Simulation summary

## tetragonal magnesium mercury zinc selenide (MgHgZn2Se4) (I-42m)
hybrid DFT (HSE06) results
compression modulus: 55 GPa

## triclinic In2 Mn1 S2 Se2 (P1)
DFT (r2SCAN) results
remark: without LO-TO splitting
highest optical phonon frequency at Γ: 310 cm-1

## cubic rubidium silver aluminum chloride (Rb2AgAlCl6) (Fm-3m)
DFT (PBEsol) results
remark: without LO-TO splitting
highest optical phonon frequency at Γ: 330 cm-1

## monoclinic indium zinc arsenide (InZnAs2) (P2/m), lattice parameters set to InAuAs2 values
DFT (r2SCAN) results
DOS near EF (about ±0.2 eV): 0.430 states/eV per atom
average vF: 7.290 10⁵ m/s
directionally averaged bare plasma frequency: 6.279 eV
bulk resistivity × MFP, directional mean: 11.79 10⁻¹⁶ Ω m²

## cubic indium bismuth nitride (In4Bi3N) (P-43m)
optPBE-vdW results
remark: doubtful: the cell and its end members may not have kept one structure
ΔH_mix relative to InN (F-43m) and InBi (F-43m): 188.5 meV/atom

## CsNaS (P-6m2)
DD-PBE0 results
calculated min. direct gap: 3.592 eV

## tetragonal strontium silver oxide (SrAgO2) (P4/mmm)
DFT (LDA) results
elastic constant C13: 36.78 GPa
elastic constant C33: 149.9 GPa
elastic constant C44: 31.90 GPa
ν_VRH: 0.289
polycrystalline longitudinal sound velocity: 5.434 km/s
transverse elastic wave velocity in the polycrystal: 2.962 km/s

## monoclinic Br1 Cl2 Tl1 (Cm)
r2SCAN+D3(BJ) results
calculated band gap: 2.15 eV

## β-Sn (I41/amd), +1.6% biaxial strain in the (100) plane, other dimensions held
DFT (r2SCAN) results
DOS near EF (about ±0.2 eV): 0.461 states/eV per atom
average vF: 12.82 10⁵ m/s
energy difference ΔE with respect to the unstrained lattice: 5.130 meV/atom
mean in-plane stress σ∥ (positive = tensile): 1.820 GPa

## cubic rubidium cesium sulfide (RbCsS) (F-43m)
DFT (LDA) results
average volume per atom: 38.1 Å^3/atom

## tetragonal potassium indium bromide (K3InBr4) (I4/mmm)
DFT (LDA) results
average volume per atom: 32.6 Å^3/atom

## TiNb5N6 (P-62m)
hybrid DFT (HSE06) results
DOS near EF (about ±0.4 eV): 0.233 states/eV per atom

## CuAl2 (P21/m)
hybrid DFT (HSE06) results
DOS near EF (about ±0.2 eV): 0.241 states/eV per atom

## monoclinic yttrium indium nitride (Y2InN) (C2/m)
hybrid DFT (HSE06) results
DOS near EF (about ±0.4 eV): 0.409 states/eV per atom

## orthorhombic Cl2 Li1 O4 Sb3 (Amm2)
hybrid DFT (HSE06) results
frequency of the lowest Γ-point optical mode (negative values denote imaginary frequencies): 75.71 cm-1

## tetragonal silver zinc phosphate (I-4)
SevenNet-0 (machine-learned potential) results
average volume per atom: 14.8 Å^3/atom
lab value: AgZnPO4 (P21/c): volume 14.08 Å³/atom (296 K, diffraction)